We ran LDA on Pd6Cu2B [Fm-3m] (+3% biaxial strain in the (001) plane) and found that its R(589 nm) is 63.28 %, its refractive index n (λ = 589 nm) is 2.053, its optical constant k at λ = 589 nm is 3.611, its refractive index n (λ = 193 nm) is 1.562 and its optical constant k at λ = 193 nm is 1.619.

We ran r2SCAN on Bi₅GeS₅ [No. 12] and found that its crystallographic density Dx is 7.158 g/cm³, its ⟨dNN⟩ is 2.802 angstrom, its a-axis lattice constant is 13.11 angstrom, its lattice constant b is 5.839 angstrom, its cell parameter along the c axis is 8.145 angstrom and its conventional unit cell angle β is 108.0 deg.

When B₂GaIn₄Sb₇ [No. 44] is calculated with PBEsol, the volume per atom is 28.1 Å³ per atom.

We ran PBEsol on AlGaIn₂O₆ [No. 8] (+0.5% biaxial strain parallel to (010)) and found that its calculated minimum vertical band gap is 1.879 eV.

We ran PBEsol on AlAs₃Ga₂ [No. 22] (using the Ga₂AlSb₃ cell parameters) and found that its DOS within ~0.2 eV of EF is 0.399 states/eV per atom.

We ran PBEsol on Fe₅Pt₄ [No. 139] (AFM, alternating (001) planes) and found that its DOS within ~0.4 eV of EF is 1.216 states/eV per atom, its maximum spin magnetic moment on a single atom is 2.444 Bohr magnetons and its energy difference E − E(FM start) is 55.57 meV per Fe atom.

We ran r²SCAN+SOC on AuCuSn [No. 139] (+1% biaxial strain parallel to (001)) and found that its DOS within ~0.2 eV of EF is 0.289 states/eV per atom, its E(ε) − E(0) is 1.317 meV/atom and its average in-plane stress (σxx + σyy)/2 (tensile > 0) is 1.065 GPa.

When Ag2TeI6 [R-3] is calculated with rVV10, the volume per atom is 36.0 Å³ per atom.

When OZn [No. 160] is calculated with r2SCAN, the volume per atom is 11.9 Å³ per atom. When OZn (P63mc) is measured, the volume is 11.90 Å³/atom (293 K, diffraction).

When Cu₃Mo₂ [No. 129] (using the Ta₂Cu₃ cell parameters) is calculated with MS-PBEl, the DOS within ~0.2 eV of EF is 0.657 states/eV per atom.

We ran DD-r²SCANH on CsF₆LuZn [No. 149] (using the CsScZnF₆ cell parameters) and found that its calculated minimum vertical band gap is 11.31 eV.

When PbSe [No. 217] is calculated with HSE06, the calculated energy gap is 2.75 eV. Measurements on PbSe (Fm-3m) find a band gap of 0.27 eV (powder, diffuse reflectance).

We ran HSE06 on MgMn₂S₂Se₄Zn₃ [No. 8] (using the MgZn₃Cd₂S₂Se₄ cell parameters) and found that its maximum spin magnetic moment on a single atom is 4.510 Bohr magnetons.

We ran PBEsol on LaLuO₈V₂ [No. 119] (-2.4% biaxial strain parallel to (100)) and found that its volume per atom is 13.3 Å³ per atom.

We ran MGGAC on Ge₃SeTe₂ [No. 139] and found that its strong-absorption edge at α = 10 × 10⁴ cm⁻¹ is 0.691 eV, its R(589 nm) is 71.86 %, its refractive index n (λ = 589 nm) is 4.113, its optical constant k at λ = 589 nm is 5.685, its refractive index n (λ = 193 nm) is 1.306 and its optical constant k at λ = 193 nm is 1.339.

We ran RS-DDH on InAl3P4 [Amm2] and found that its calculated energy gap is 2.05 eV.